First-principles data

Task: estimate the DFT-PBE result for tetragonal NaReS$_{4}$ (I4$_{1}$/amd, tetragonal).
Answer: hole effective mass (harmonic mean over directions) 0.674 mₑ

Q: What does DFT-PBE give for HfZrO4 (P-4m2) (-1% uniaxial strain along [001])?
A: The computed lowest direct band-gap energy E$_{dir}$ is 4.271 eV.

Task: estimate the DFT-PBEsol result for orthorhombic NbZrGe$_{2}$Si$_{8}$ (Amm2, orthorhombic).
Answer: computed E$_{gap}$ 0.00 eV

Q: What does Vashishta (force field) give for wurtzite indium monophosphide (P6$_{3}$mc, hexagonal) (P = 1.5 GPa) (remark: without LO-TO splitting)?
A: The top zone-centre optical mode is 366 1/cm.
Experiment gives InP (zinc blende, F-43m) at ambient pressure a highest zone-centre phonon of 305 cm⁻¹ (single crystal, 300 K, Raman scattering).

Task: estimate the DFT (LDA) result for rock-salt AgF (Fm-3m) (+2.4% uniaxial strain along [001]).
Answer: computed E$_{gap}$ 0.00 eV
Measurements on unstrained AgF (Fm-3m) find a band gap of 2.8 eV.

Task: estimate the HSE03 result for a 2D sheet of tin dichloride.
Answer: computed lowest direct band-gap energy E$_{dir}$ 3.796 eV

Q: What does PBE+D3(BJ) give for rhombohedral CuHFCl (R3m, rhombohedral) ((0001) biaxial strain, ε = +2%)?
A: The computed E$_{gap}$ is 1.05 eV.

Task: estimate the DFT-PBE result for marcasite-type iron diselenide (Pnnm, orthorhombic).
Answer: Θ$_{D}$ (elastic) 460.9 K
As measured, it has a Debye temperature of 366 K (calorimetric).

Task: estimate the PBE0 result for trigonal PbCdS$_{2}$ (P3m1, trigonal).
Answer: computed lowest direct band-gap energy E$_{dir}$ 3.222 eV

Task: estimate the DFT (LDA) result for trigonal Al$_{2}$SeS (P3m1, trigonal) (using the Ga$_{2}$SeS cell parameters).
Answer: computed E$_{gap}$ 0.93 eV

Task: estimate the DFT-PBE result for ferroelectric orthorhombic hafnium(IV) oxide.
Answer: formation energy from the elements -3.43 eV per atom
When HfO2 (monoclinic, P21/c) is measured, the formation enthalpy is -1144.7 kJ/mol (298 K).

Task: estimate the PET-MAD-S 1.6 (machine-learned potential) result for monoclinic Hf$_{4}$Zr$_{4}$C$_{3}$N$_{5}$ (Cm, monoclinic) (sheared by +1.8% between the [100] and [010] axes).
Answer: elastic strain energy 2.301 meV atom⁻¹ and shearing stress 3.377 GPa

Q: What does PET-OMat-S (machine-learned potential) give for trigonal AgGaSSe (P3m1, trigonal) (remark: doubtful: it includes the strain energy of another functional's geometry)?
A: The formation energy from the elements is -0.11 eV per atom.

Q: What does DFT-HSE06 give for trigonal AlBAs$_{2}$ (P3m1, trigonal)?
A: The computed lowest direct band-gap energy E$_{dir}$ is 1.031 eV.

Task: estimate the WC result for cubic W$_{6}$CoCu (Pm$\bar{3}$, cubic).
Answer: volume per atom 14.7 Å³/atom

Q: What does DFT-PBEsol give for orthorhombic Pt$_{3}$Ge$_{2}$ (Cmcm, orthorhombic) (+1.2% [010] uniaxial strain)?
A: The electronic density of states near the Fermi level (within about 0.2 eV) is 0.399 states/eV per atom, the elastic strain energy is 0.917 meV atom⁻¹ and the applied uniaxial stress (σ > 0 for tension) is 1.659 GPa.

Task: estimate the DFT (LDA) result for trigonal B$_{2}$NP (P3m1, trigonal) ((11$\bar{2}$0) biaxial strain, ε = -1%).
Answer: elastic strain energy 3.406 meV atom⁻¹ and avg. in-plane stress (+ = tension) -6.530 GPa

Q: What does DFT-PBEsol give for cubic lithium bromide (Fm$\bar{3}$m, cubic) (using the LiCl cell parameters) (remark: without LO-TO splitting)?
A: The top zone-centre optical mode is 302 1/cm.
Experiment gives LiBr (NaCl structure, Fm-3m) a zone-centre TO phonon of 179 cm⁻¹ (film, 200 K, infrared transmission).

Task: estimate the DFT-PBEsol result for orthorhombic CoPtNi (Imm2, orthorhombic) (+0.75% [100] uniaxial strain).
Answer: a-axis lattice constant 2.641 Å, cell length b 3.559 Å, cell length c 7.751 Å, density 14.25 g/cm³, ⟨d$_{NN}$⟩ 2.531 Å and d$_{min}$(Ni–first shell) 2.528 Å

Q: What does RPBE give for PbSi3C2Ge2 (Cm) (+1% biaxial strain in the (001) plane)?
A: The electronic density of states near the Fermi level (within about 0.2 eV) is 0.261 states/eV per atom.

Q: What does PET-OMAD-S (machine-learned potential) give for In2Ga3Sb3N8 (Pm)?
A: The lowest Γ-point phonon frequency excluding acoustic modes (imaginary reported as negative) is 60.36 1/cm.

Q: What does vdW-DF-cx give for NbTe2 (R3m)?
A: The electronic density of states near the Fermi level (within about 0.2 eV) is 0.896 states/eV per atom, the mean magnitude of the group velocity on the Fermi surface is 2.551 10⁵ m/s, the unscreened plasma energy averaged over polarisation directions is 2.680 eV, the ħω_p,ab is 3.233 eV, the Drude ħω_p (c-axis component) is 0.806 eV and the direction-averaged ρλ is 19.46 10⁻¹⁶ Ω m².

Q: What does DFT (LDA) give for HfZr2Ti2N5 (R-3m) (-2.4% biaxial strain in the (0001) plane, other dimensions held)?
A: The electronic density of states near the Fermi level (within about 0.2 eV) is 0.358 states/eV per atom.

Task: estimate the HSE06@PBE result for monoclinic Al$_{6}$Sb$_{5}$As (Pm, monoclinic) (-3% [100] uniaxial strain).
Answer: computed E$_{gap}$ 1.11 eV

Q: What does DFT-PBE give for trigonal VNbN$_{2}$ (P3m1, trigonal)?
A: The density is 5.959 g/cm³, the ⟨d$_{NN}$⟩ is 1.913 Å, the a-axis lattice constant is 3.109 Å, the cell length c is 5.721 Å and the avg. NN distance at the V site (4 neighbors) is 1.924 Å.

Task: estimate the PBE+D3(BJ) result for WPCl (P-6m2).
Answer: volume per atom 16.9 Å³/atom

Q: What does DFT-PBEsol give for orthorhombic Mg$_{3}$PAs (Cmme, orthorhombic) (-1.2% [001] uniaxial strain)?
A: The elastic strain energy is 0.885 meV atom⁻¹ and the applied uniaxial stress (σ > 0 for tension) is -1.046 GPa.

Task: estimate the LDA (VWN) result for monoclinic chromous bromide (C2/m, monoclinic) (remark: not the ground state).
Answer: net magnetization 1.33 μ_B/atom

Task: estimate the DFT-PBEsol result for tetragonal Na$_{2}$MnCoAs$_{2}$ (P$\bar{4}$m2, tetragonal) ((110) biaxial strain, ε = -1.6%) (remark: doubtful).
Answer: electronic density of states near the Fermi level (within about 0.2 eV) 0.665 states/eV per atom, spin polarization ratio near the Fermi energy -12.50 %, maximum spin magnetic moment on a single atom 2.227 μ_B, elastic strain energy 3.277 meV atom⁻¹ and avg. in-plane stress (+ = tension) -1.866 GPa

Q: What does PET-OMat-S (machine-learned potential) give for hexagonal NbSiC$_{2}$ (P6$_{3}$mc, hexagonal)?
A: The volume per atom is 12.5 Å³/atom.

Q: What does DFT-r2SCAN give for hexagonal RbCa$_{4}$AsO$_{3}$ (P$\bar{6}$m2, hexagonal)?
A: The electron effective mass is 0.41 mₑ.

Task: estimate the WC result for orthorhombic TaCrN$_{2}$ (Imm2, orthorhombic).
Answer: electronic density of states near the Fermi level (within about 0.2 eV) 0.563 states/eV per atom and mean magnitude of the group velocity on the Fermi surface 2.645 10⁵ m/s